When MoN (P63mc) is measured, the volume is 10.01 Å³/atom (diffraction). When MoN [P-6m2] is calculated with DFT (PBEsol), the atomic volume is 9.9 Å³/atom.

We ran DFT (PBE) on Cu3Au-type TiZn3 and found that its formation energy per atom is -0.20 eV/atom.

We ran hybrid DFT (HSE06) on Na2GeN2 [I-42d] and found that its theoretical lowest direct bandgap is 3.10 eV, its crystal density is 3.89 g cm⁻³ and its ΔE vs. competing phases is 57 meV/atom.

When CdMnVO4 [Imma] (transition: Curie) is calculated with r2SCAN+U fit to orders, mean field, the mean-field T_C from exchange constants fitted to the energies of magnetic configurations is 187 K.

When Cs2KAcI6 [P21/c] is calculated with hybrid DFT (HSE06), the theoretical bandgap is 4.97 eV.

Measurements on Na2CrO4 (Cmcm) find a density of 2.7 g/cm³. When Na2CrO4 [Fd-3m] is calculated with r2SCAN+U, the crystal density is 3.13 g cm⁻³ and the ΔE vs. competing phases is 28 meV/atom.

We ran r2SCAN+rVV10 on CsRbAu2 [P4/mmm] and found that its atomic volume is 34.6 Å³/atom.

When Rb3LuI6 [C2] is calculated with hybrid DFT (HSE06), the theoretical bandgap is 4.84 eV.